Calculated properties

Mg2SSe [P-4m2], +1.2% uniaxial strain along [001] | HSE06 | calculated energy band gap: 3.83 eV
ZrGeO4 [Cmmm, No. 65] | PBEsol | me*: 0.37 m_0
Ge3S4Se2 [P3m1, No. 156] | HSE06+D3(BJ) (remark: without LO-TO splitting) | highest phonon wavenumber at q = 0 (without LO–TO splitting): 417 cm-1
Y2ScInN4 [P4/mmm, No. 123], -1% biaxial strain in the (001) plane | BEEF-vdW | cell volume per atom: 13.6 A^3/atom
Ba3CoN2O [P4/mmm, No. 123] | PBEsol+SOC | net magnetic moment μ: 0.22 Bohr magnetons per atom
Mg2Zn2STe2Se [Pm, No. 6] | PET-MAD-S 1.6 (machine-learned potential) | isotropic aggregate VS: 2.237 km s⁻¹ | Debye temperature (elastic): 249.4 K
D03 Fe3Ge, -1.2% uniaxial strain along [111] | PBEsol+SOC | net magnetic moment μ: 1.39 Bohr magnetons per atom; vs measured: unstrained Fe3Ge (Fm-3m): saturation moment per atom = 1.323 μB (saturation magnetisation)
CsNaZn2Sb2 [P-3m1] | HSE06 | calculated direct band gap: 1.256 eV | mh* (harmonic average over directions): 0.148 m_0 | arithmetic mean of the Voigt and Reuss shear moduli: 18.68 GPa | modulus of elasticity (Hill average): 45.33 GPa | elastic modulus C11: 85.95 GPa | elastic modulus C12: 24.29 GPa